r2SCAN run on Sr2CuTcO5 (Pmmm) finished: highest magnetic moment on any atom = 1.35 Bohr magnetons, magnetic polarization J = 0.00 T, modulus of the electron spin polarization P(EF) = 0.0 %, energy gain of the FM state over the most stable alternative spin configuration = -317 meV per magnetic atom
r²SCAN+U run on LiHo4CoO8 (C2/m) (remark: 4f levels left out) finished: calculated band gap = 2.9 eV
r2SCAN run on BaNi2(PO4)2 (R-3) finished: highest magnetic moment on any atom = 1.68 Bohr magnetons, magnetic polarization J = 0.00 T, energy gain of the FM state over the most stable alternative spin configuration = -9 meV per magnetic atom; vs measured: ordered moment = 2 μB (for Ni, 4.2 K, neutron diffraction)
r²SCAN+rVV10 run on RbNaSn2O3 (R32) finished: calculated density = 4.64 g/cm3, energy of cohesion = 4.09 eV per atom
r2SCAN run on Rb4Cu2Cd5S8 (P-42m) finished: magnetization M = 0.0 μB/atom
r2SCAN run on YPaPt2 (Pmmn) finished: E_hull (compound itself excluded from the hull) = -37 meV/atom, electronic density of states at the Fermi level N(EF) = 0.95 per eV per atom
r²SCAN+rVV10 run on MnCrO3(OH) (P2_1) finished: highest magnetic moment on any atom = 2.38 Bohr magnetons, magnetic polarization J = 0.00 T, energy gain of the FM state over the most stable alternative spin configuration = -39 meV per magnetic atom
r2SCAN run on Hf3Ni4Ge4 (Immm) finished: volume = 15 Å³/atom
r2SCAN run on Sr2SbF (Pmmn) finished: calculated density = 4.35 g/cm3, energy of cohesion = 4.07 eV per atom
r²SCAN+rVV10 run on SnO(OH)2 (Cm) finished: magnetization M = 0.0 μB/atom
r2SCAN run on RbMnS2 (C2/c) finished: enthalpy of formation = -1.2 eV per atom
r²SCAN+rVV10 run on Tl2Cu2HfSe4 (P4_2/mcm) finished: calculated density = 7.66 g/cm3, E_hull (compound itself excluded from the hull) = 52 meV/atom, energy of cohesion = 4.10 eV per atom